First-principles data

r²SCAN+rVV10 run on In3AsS3 [R3m] finished: average volume per atom = 25 Å³ per atom
HSE run on AgIn₂AsTe₂ [I-4m2], temperature: 300 finished: lattice contribution to the thermal conductivity at room temperature, maximum over all directions (Boltzmann transport, HSE06) = 3.16 W/mK, κL,avg (300 K, isotopically pure, BTE, HSE06) = 2.68 W/mK, 4-phonon scattering normalised by total scattering for heat-transporting modes at room temperature (phonon Boltzmann equation, HSE06 hybrid DFT) = 24.2 %, MFP below which phonons contribute 50% of κ_lat at room temperature (HSE06, BTE) = 34.9 nm, a-axis lattice thermal conductivity at room temperature (BTE, HSE06) = 3.16 W/mK, phononic thermal conductivity κph parallel to the crystallographic b axis at room temperature from the BTE at the HSE06 level = 3.16 W/mK
r²SCAN, for the best-conducting or the mean polarisation run on Fe6CoAl [P4/mmm] (remark: above a zero of ε1 at 6.36 eV that is too damped to count) finished: lowest plasmon energy ħω_p (highest-conductivity or averaged polarization) = 16.74 eV
r²SCAN run on Sc2AsTe [R-3m] finished: reflectance contrast between polarisations at 800 nm = 15 points
r²SCAN run on C15 NaPt₂ finished: transport spin polarization (negative if minority spins dominate) = 0.00 %, min. plasma freq. over all directions = 5.59 eV, free-carrier plasma frequency along the direction where it is highest = 5.59 eV, ρλ = 13.0 10⁻¹⁶ Ω m², ρ0λ along the optimal transport axis = 13.0 10⁻¹⁶ Ω m², worst-axis ρλ product = 13.0 10⁻¹⁶ Ω m²
r²SCAN+rVV10 run on Mg2CdTeSe2 [Cmc21] finished: formation enthalpy = -1.1 eV atom⁻¹
r²SCAN run on Nd₅Co₂O₁₂ [C2/m] finished: average 400–700 nm optical absorption per particle volume for a small spherical nanoparticle in water = 8.3 μm² per μm³
HSE06+D3 run on HgGa4As4Se [R3m] finished: calculated smallest direct band-gap energy Eg,dir = 1.14 eV, calculated band gap with SOC = 1.02 eV, mass per unit volume = 6.18 g/cm³, ΔE vs. competing phases = 16 meV atom⁻¹
vdW-DF-cx run on SbS [P2₁/c] finished: net spin moment = 0.0 μB/atom
r²SCAN+rVV10 run on CdZn₄Se₅ [I-4m2] finished: mass per unit volume = 5.43 g/cm³, ΔE vs. competing phases = 9 meV atom⁻¹, cohesion energy = 2.96 eV atom⁻¹
PBE0 run on Sr12Al14O33 [I-4] finished: net spin moment = 0.0 μB/atom
GGA-PBEsol run on SrSb₃O₆ [R-3], (02-21) surface plane (remark: perhaps lowered by a distortion) finished: specific surface energy = 0.0 J/m²
r²SCAN+rVV10, with independent particles run on GaSnSb [I4mm], gap: HSE06, wavelength: 193, period: 100, width: 30, height: 150 finished: n_film(193 nm) = 0.43, optical constant k of the film at 193 nm = 2.24
r²SCAN run on LaY5Cu4 [P4/m] finished: net spin moment = 0.0 μB/atom
r²SCAN run on Pd₈Au₂Ge [C2/m] finished: formation enthalpy = -0.2 eV atom⁻¹
an optimally tuned hybrid with spin-orbit coupling run on Ag₃AsSe₄ [Pmn2₁] finished: calculated E_gap = 1.0 eV
perturbation theory (r²SCAN) run on Ca₆Sn₂NF [Fm-3m], temperature: 600, bands: hse06, carriers: holes, doping: 19 finished: high-frequency dielectric constant used as input to AMSET = 14.4
strained cells' stresses (r²SCAN+rVV10) run on Cd4BeSe5 [I-4] finished: P-wave modulus (AMSET input) = 84 GPa
r²SCAN run on Mn4FeGe3 [P-31m] finished: a* minus b* in the CIE L*a*b* colour space = -2.2
r²SCAN+rVV10 run on Pb(OH)Br (lead hydroxybromide) [C2/m] finished: bulk elastic modulus = 35 GPa
r²SCAN+rVV10 run on LiAu2Ga2 [P-3m1] finished: bulk elastic modulus = 87 GPa
r²SCAN run on Zr₆AgIn [Pm-3] finished: plasma energy ħω_p (r2SCAN) = 3.30 eV, r2SCAN resistivity of a square wire of width 8 nm at room temperature = 68.8 μΩ-cm, phonon-limited electrical resistivity at 77 K from the Ziman formula = 8.58 μΩ-cm, Drude mean free time of electrons at room temperature from the r2SCAN functional = 9.0 fs, r2SCAN relative temperature coefficient of the electron-phonon resistivity, d(ln ρ)/dT, at room temperature = 0.355 % per K, resistivity ratio of the least conductive to the most conductive direction at the r2SCAN level = 1.00
PBE0 run on CsCl-type barium sulfide finished: average volume per atom = 28 Å³ per atom [lab value: BaS (Fm-3m): volume = 32.58 Å³/atom (diffraction)]
r²SCAN run on Be₅Te₃Se₂ [I-4m2] finished: calculated smallest direct band-gap energy Eg,dir = 2.37 eV